First-principles data

compound & space group & system & functional & volume [Å³ per atom] & observed \\
\hline
calcite lutetium orthoborate & - & - & DFT-r2SCAN & 11.3 & volume = 11.31 Å³/atom (diffraction) \\
monoclinic ordered Cd$_{0.25}$Zn$_{0.75}$Se$_{0.5}$Te$_{0.5}$ & Pm, No. 6 & (010) plane strained biaxially by -3.6% & SOGGA & 25.2 & - \\
GaAlN2 & P3m1 & -1.2% biaxial strain in the (10-10) plane & DFT-r2SCAN & 10.7 & - \\
triclinic Bi$_4$MgO$_8$ & P$\bar{1}$, No. 2 & (001) plane strained biaxially by +2% & DFT-HSE06 & 15.7 & - \\